Calculated properties

With PBE+D3, we obtain for PbSi4C5 [R3m] a ΔEf of 0.3 eV atom⁻¹.

Calculations on In₂Ga₂AlSb₅ [Imm2] (under biaxial strain of +1.5% in the (001) plane) with PBE+D3(BJ) (remark: doubtful) yield an E_strain of 2.949 meV atom⁻¹.

With HSEsol, we obtain for a sheet of BiSbS3 a calculated minimum direct band gap of 1.417 eV.

With DFT-PBEsol, we obtain for cubic BaCl2 [Fm-3m] (remark: doubtful) a CBM effective mass of 0.89 m0.

Calculations on LaTiO₂S [P4/mmm] with SevenNet-0 (machine-learned potential) yield a lowest optical phonon frequency at Γ (imaginary shown as negative) of -154.8 cm-1.

Calculations on GdB₁₂ [Fm-3m] (+1% [110] uniaxial strain) with MACE-MPA-0 (machine-learned potential) yield an atomic volume of 8 Å^3/atom.

Calculations on Al4P2AsSb [Pmm2] (at 8 GPa) with CHGNet 0.3.0+D3(BJ) (machine-learned potential) (remark: doubtful: it relaxed to a cell whose proportions differ from the given one's by over 8%) yield a lowest optical phonon frequency at Γ (imaginary shown as negative) of -34.51 cm-1.

With DFT-PBE, we obtain for MoFeB₂ [Pmc2₁] a DOS within ~0.2 eV of EF of 0.574 states/eV per atom, a spin polarization around the Fermi energy of -38.42 % and a largest single-site spin moment (m_max) of 1.594 μB.

With vdW-DF-cx, we obtain for ordered Ge₀.₅Si₀.₅O₂ [P6₃] a calculated band gap of 4.2 eV.

With r2SCAN+D3(BJ), we obtain for Hf₂TiSe₆ [P-3m1] a calculated band gap of 0.2 eV.

Calculations on cubic perovskite KPbBr₃ with GW (G₀W₀@PBE) yield a calculated minimum direct band gap of 2.477 eV.

Calculations on orthorhombic InS [Pnnm] with DFT (LDA) yield an isotropic shear modulus μ (Hill approximation) of 22.38 GPa, a polycrystalline Young's modulus (Hill) of 56.33 GPa, an isotropic Poisson ratio (VRH) of 0.259, a longitudinal wave velocity of the polycrystalline aggregate of 3.556 km s⁻¹ and a transverse elastic wave velocity in the polycrystal of 2.029 km s⁻¹.

With r2SCAN+rVV10, we obtain for ordered InTe₀.₅Se₀.₅ [R3m] a CBM effective mass of 0.07 m0.

Calculations on Ta₂MoC₃ [C2/m] (-1.5% [001] uniaxial strain) with DFT-r2SCAN yield an atomic volume of 11 Å^3/atom.

With DFT-PBE, we obtain for hexagonal LaCl₃ (under biaxial strain of +1.2% in the (0001) plane) a calculated band gap of 3.7 eV. In experiments on unstrained LaCl3 (P63/m), the band gap is 7.0 eV.

With AM05, we obtain for RuRhAl [Pmmm] a net magnetic moment μ of 0.1 μB per atom.

Calculations on LiMg₂ [P6₃/mmc] (+2% [0001] uniaxial strain) with PET-OMat-S (machine-learned potential) yield an atomic volume of 22 Å^3/atom.

Calculations on Tl₃AsS₃ [R3m] (under biaxial strain of -1% in the (11-20) plane) with PET-OMat-S (machine-learned potential) yield an atomic volume of 29 Å^3/atom. Experiment gives unstrained Tl3AsS3 (R3m) a volume of 26.41 Å³/atom (diffraction).

Calculations on Sn₆Ge₂SSe₅Te₂ [Pm] with GLLB-SC yield a calculated minimum direct band gap of 1.445 eV.

Calculations on NaBiO₃ [R-3] (with the lattice vectors of NaNbO₃) with DFT-PBEsol yield a calculated minimum direct band gap of 1.768 eV.

Calculations on ordered Mg₀.₅Hg₀.₅Se [P-4m2] with DFT (LDA) (remark: without LO-TO splitting) yield a top zone-centre optical mode of 289 cm-1.

Calculations on ZnSiN₂ [P3m1] with PET-OMat-S (machine-learned potential) yield an elastic constant C44 of 72.79 GPa, an isotropic Poisson ratio (VRH) of 0.265, a longitudinal wave velocity of the polycrystalline aggregate of 7.756 km s⁻¹, a transverse elastic wave velocity in the polycrystal of 4.384 km s⁻¹ and a Debye temperature from elastic constants of 657.3 K.

With GFN1-xTB (tight binding), we obtain for InGa₂AlP₄ [Cm] (under biaxial strain of +1% in the (010) plane) an atomic volume of 23 Å^3/atom.

With PET-OMat-S (machine-learned potential), we obtain for SrYbMg₄Sb₄ [P2/m] a ΔEf of -0.6 eV atom⁻¹.